Within PBEsol, SrPbHf2O6 (Amm2) (-2.4% uniaxial strain along [010]) is found to have a first-shell O bond distance (max.) of 2.160 Å and an avg. transverse strain ε$_T$ of 0.513 %.
Within PBE+U, Bi$_4$Ga$_7$NiO$_{18}$ (No. 3) is found to have a maximum local spin moment of 1.250 μ_B.
Within r2SCAN+rVV10, PtS$_2$ (No. 164) (+1% isotropic strain within the (0001) plane) (remark: doubtful: it relaxed to a cell whose proportions differ from the given one's by over 8%) is found to have a strain energy per atom of 2.527 meV per atom and a mean in-plane stress (negative in compression) of 2.146 GPa.
Within PBE, CHf$_4$N$_4$Ti (No. 160) (-1.5% isotropic strain within the (10$\bar{1}$0) plane) is found to have a mean atomic volume of 11 Å³ per atom.
In the lab, unstrained NbO6Pb2Sc (alloy, Pm-3m) shows a band gap of 3.2 eV (optical absorption edge). Within HSE03, NbO$_6$Pb$_2$Sc (No. 25) (+0.8% axial strain in the [010] direction) is found to have a calculated direct gap E$_g$,dir of 3.292 eV.
BiLiO$_6$Pb$_2$ (No. 146) was studied in PBEsol (remark: doubtful), where its m$_e$* equals 2.29 m_0.
Ge$_5$Sn (No. 119) was studied in PBE, where its mean atomic volume equals 26 Å³ per atom.
A 2D sheet of As was studied in revTPSS, where its hole eff. mass (directional harmonic avg.) equals 0.105 m_0.
Within r2SCAN, GePt$_3$Si (No. 63) (-3% isotropic strain within the (001) plane) is found to have a calculated bandgap of 0.0 eV.
Within SevenNet-l3i5 (machine-learned potential), C$_2$HfTa (No. 123) is found to have a K$_0$ of 288 GPa.
Within PBEsol, SrTiO3 (Amm2) is found to have a relative energy vs. the P4mm polymorph of -0.04 meV per atom.
Within PBEsol, Fe$_2$OsPt (No. 123) is found to have a N(E) within ~0.4 eV of E$_F$ of 1.047 states/eV per atom and a maximum local spin moment of 2.329 μ_B.